{"formula": "ordered W₀.₈Mo₀.₂N", "sg": "Amm2, orthorhombic", "xc": "DFT (PBE)", "volume [Å³/atom]": 10.3}
{"formula": "La2Sb", "sg": "I4/mmm", "xc": "DFT (PBEsol)", "volume [Å³/atom]": 31.4, "experiment": "volume 32.32 Å³/atom (diffraction)"}
{"formula": "In₃Ga₄P₇", "sg": "R3m, rhombohedral", "xc": "GFN1-xTB (tight binding)", "volume [Å³/atom]": 23.8}
{"formula": "TiNbO₄", "sg": "P4̄m2, tetragonal", "case": "P = 6 GPa", "xc": "PET-OMat-S (machine-learned potential)", "volume [Å³/atom]": 10.2}
{"formula": "Ti₂ZrO₆", "sg": "Immm, orthorhombic", "xc": "DFT (PBEsol)", "volume [Å³/atom]": 9.7}
{"formula": "In2GaP2Sb", "sg": "I4mm", "xc": "PET-MAD-S 1.6 (machine-learned potential)", "volume [Å³/atom]": 22.2}
{"formula": "In2Ga5AlN8", "sg": "P3m1", "case": "+0.8% biaxial strain in the (0001) plane", "xc": "GFN1-xTB (tight binding)", "volume [Å³/atom]": 14.0}
{"formula": "CsCl-type CoSi", "xc": "DFT (PBE)", "volume [Å³/atom]": 10.8}
{"formula": "willemite-II Si₃N₄", "case": "uniaxial strain ∥ [001]: +1.6%", "xc": "DFT (PBE)", "volume [Å³/atom]": 9.8, "experiment": "unstrained Si3N4 (P63/m): volume 10.39 Å³/atom (150 K, diffraction)"}
{"formula": "Zn₃S₂Se", "sg": "C222, orthorhombic", "case": "uniaxial strain ∥ [010]: -1.2%", "xc": "PET-MAD-S 1.6+D3(BJ) (machine-learned potential)", "volume [Å³/atom]": 18.2}
{"formula": "SmMn₄Co₈", "sg": "I4/mmm, tetragonal", "xc": "DFT (PBE)", "volume [Å³/atom]": 12.3}
{"formula": "Cr3Si-type Nb₃Sb", "case": "(001)-plane biaxial strain: -3.6%", "xc": "DFT-LDA", "volume [Å³/atom]": 16.8, "experiment": "unstrained Nb3Sb (Pm-3n): volume 18.19 Å³/atom (diffraction)"}
{"formula": "Co₃Cu₄Pt", "sg": "P3m1, trigonal", "case": "(0001)-plane biaxial strain: +2.4%", "xc": "DFT (PBEsol)", "volume [Å³/atom]": 12.0}
{"formula": "1T-TaS₂", "sg": "P3̄m1, trigonal", "xc": "PBE+D3(BJ)", "volume [Å³/atom]": 18.5, "experiment": "TaS2 (Fmm2): volume 35.06 Å³/atom (diffraction)"}
{"formula": "YLaCl₆", "sg": "P6̄, hexagonal", "xc": "PET-OMat-S+D3(BJ) (machine-learned potential)", "volume [Å³/atom]": 24.6}
{"formula": "B2 LiMg", "sg": "Pm3̄m, cubic", "case": "P = 3 GPa", "xc": "DFT (PBE)", "volume [Å³/atom]": 18.4}
{"formula": "Ta8C5", "sg": "R-3m", "case": "-1.5% uniaxial strain along [0001]", "xc": "MACE-MPA-0 (machine-learned potential)", "volume [Å³/atom]": 12.9}
{"formula": "Ru₅Pt₃", "sg": "Pmm2, orthorhombic", "case": "uniaxial strain ∥ [100]: -1%", "xc": "PET-OMAD-S (machine-learned potential)", "volume [Å³/atom]": 13.9}
{"formula": "Pb₄Sb₂S₅Te₂", "sg": "R3̄m, rhombohedral", "xc": "vdW-DF-cx", "volume [Å³/atom]": 27.9}
{"formula": "RuCo₂Si₆", "sg": "P3̄m1, trigonal", "case": "(112̄0)-plane biaxial strain: -1%", "xc": "r2SCAN meta-GGA", "volume [Å³/atom]": 13.1}
{"formula": "Zr₂Nb₃C₂N₃", "sg": "I4mm, tetragonal", "case": "(100)-plane biaxial strain: -3%", "xc": "PET-MAD-S 1.6 (machine-learned potential)", "volume [Å³/atom]": 11.2}
{"formula": "ordered NiGe₀.₂₅Si₀.₇₅", "sg": "Pm, monoclinic", "case": "P = 4 GPa", "xc": "DFT (PBE)", "volume [Å³/atom]": 12.3}
{"formula": "HfTa₂C₃", "sg": "P3̄m1, trigonal", "case": "uniaxial strain ∥ [11̄00]: -1%", "xc": "DFT (PBEsol)", "volume [Å³/atom]": 11.3}
{"formula": "GeSb", "sg": "P6₃/mmc, hexagonal", "xc": "DFT-LDA", "volume [Å³/atom]": 23.5}